Simulation summary

TlGaSeTe (space group P-3m1, no. 164), freestanding sheet, 1-layer
functional: r2SCAN+rVV10
calculated electronic band gap: 0.00 eV

Nb2OSi (space group C2, no. 5)
functional: GGA-PBEsol
N(E) within ~0.4 eV of EF: 0.441 states/eV per atom
Hill shear modulus: 80.98 GPa
isotropic Young's modulus in the Voigt–Reuss–Hill (VRH) scheme: 214.9 GPa

(11-20)-oriented LiNbO3-type zinc metastannate surface (space group R3c, no. 161), 5.4 Å thick film
functional: GGA-PBE
IP: 6.79 eV

GeSi11 (space group Cm), neutral Si vacancy (site 9 of 11), 36-atom cell, Ge-rich
functional: PET-OMat-S (machine-learned potential)
defect formation energy: 3.37 eV

(010)-oriented M'-yttrium tantalate surface (space group P2/c, no. 13), 5.4 Å thick film
functional: vdW-DF2
E_vac − E_CBM: 3.15 eV

diiron boride (Fe2B) (space group I4/mcm, no. 140)
functional: GGA-PBE
N(E) within ~0.4 eV of EF: 0.788 states/eV per atom
spin polarization near EF: -17.13 %
maximum spin magnetic moment on a single atom: 1.943 μB
experiment: ordered moment = 1.9 μB (tetragonal CuAl2-type, for Fe)

YSc3AlN5 (space group R3m, no. 160), neutral V_Sc defect (site 2 of 3), relative to the pure elements, supercell of 30 atoms
functional: AM05
remark: doubtful: it includes the strain energy of another functional's geometry
defect formation energy: 9.63 eV

(11-20)-oriented ordered CdS0.6Se0.4 surface (space group R3m, no. 160), 8.5 Å thick film
functional: GGA-PBE
E_vac − E_CBM: 4.37 eV

C, As substituting for C in a sheet, 1 in 32
functional: revPBE+D3(BJ)
net spin magnetisation per cell: 1 μB
maximum spin magnetic moment on a single atom: 0.057 μB

2H-niobium disulphide, freestanding sheet, thickness of 3 layers
functional: LDA
cleaving energy: 0.27 J m-2

In3Ga3P2Sb4 (space group Cm, no. 8)
functional: GGA-PBE
mass density: 5.146 g/cc
⟨dNN⟩: 2.579 Å
unit-cell parameter a: 14.42 Å
b lattice parameter: 4.375 Å
c-axis length: 12.44 Å
lattice angle β of the conventional cell: 114.9 degrees

Bi2OS2 (space group P4/nmm, no. 129), freestanding sheet, thickness of 2 layers
functional: PBE+D3(BJ)
cleaving energy: 0.71 J m-2